2H-NbLiS2, [0001] axis strained uniaxially by -1.5% | PET-MAD-S 1.6 (machine-learned potential) | cell volume per atom 15.7 Å^3/atom [observed: unstrained NbLiS2 (P63/mmc): volume 15.49 Å³/atom (diffraction)]
half-Heusler FeNbSb, pressurized to 6 GPa | PET-OMAD-S (machine-learned potential) | longitudinal wave speed c_L in a polycrystal 5.833 km s⁻¹ | transverse acoustic velocity v_T in polycrystalline form 2.976 km s⁻¹ | Debye temperature from elastic constants 390.1 K [observed: FeNbSb (F-43m) at ambient pressure: Debye temperature 375 K (polycrystal, calorimetric, C/T vs T² fit below 11 K)]
zinc-blende InP, [111] axis strained uniaxially by -1.2% | Vashishta (force field) | cell volume per atom 25.1 Å^3/atom [observed: unstrained InP (F-43m): volume 25.27 Å³/atom (diffraction)]
Mg3SbAs (C2/m) | PBEsol (remark: doubtful) | orientationally averaged electronic relative permittivity ε_r,∞ 13.08 | zero-frequency electronic refractive index (directional average) 3.616
InGaAlP3 (P3m1), +0.8% uniaxial strain along [0001] | PBEsol | cell volume per atom 22.0 Å^3/atom
hexagonal LiO, -3% biaxial strain parallel to (11-20) | PBE | calculated electronic band gap 2.37 eV [observed: unstrained LiO (P63/mmc): optical gap 3.0 eV (powder, 295 K, UV/Vis diffuse reflectance)]
chalcopyrite CdGeP2 (I-42d) | PET-OMAD-S (machine-learned potential) | incompressibility 72 GPa
Al3P2Sb (P3m1) | HSE06@PBE | calculated smallest valence-to-conduction band gap at the same k-point 1.399 eV
Ru2NbTi (P4/mmm) | MACE-MPA-0 (machine-learned potential) | cell volume per atom 15.3 Å^3/atom
SiC (P3m1), +2% axial strain along [1-100] at fixed cross-section | Tersoff (force field) | strain energy E_s 6.278 meV/atom | uniaxial tensile stress (negative in compression) 9.414 GPa
MgAl2O4 spinel (Fd-3m) | PBEsol | lowest optical phonon frequency at Γ (imaginary shown as negative) 254.3 1/cm | lattice thermal conductivity at 300 K, averaged over x, y and z 34.06 W m-1 K-1 | directionally averaged lattice thermal conductivity at 300 K without isotope scattering 34.47 W m-1 K-1 [observed: thermal conductivity 14.6 W/(m K) (spinel, 300 K)]
Be (P63/mmc) | PBEsol | incompressibility 125 GPa [observed: bulk modulus 115 GPa (hcp)]
Ir2CuAl (P3m1) | PBEsol | near-Fermi-level density of states (DOS, window half-width ≈ 0.2 eV) 0.808 states/eV per atom | avg. Fermi velocity v_F 2.852 10⁵ m/s | VRH shear modulus G 120.4 GPa | isotropic Young's modulus in the Voigt–Reuss–Hill (VRH) scheme 309.5 GPa | elastic constant C11 436.4 GPa | elastic constant C12 154.1 GPa
ZnHgTe2 (P-4m2) | PBE0 | calculated electronic band gap 1.65 eV
NaNCO (R3m) | vdW-DF2 | hole effective mass (harmonic mean over directions) 2.323 m0
w-BN, shear strain of +0.75% between the [11-20] and [0001] directions | PBEsol | calculated smallest valence-to-conduction band gap at the same k-point 8.195 eV [observed: BN (hexagonal (h-BN), P63/mmc): smallest direct gap 6.45 eV (film, doped, 300 K, photocurrent excitation spectroscopy)]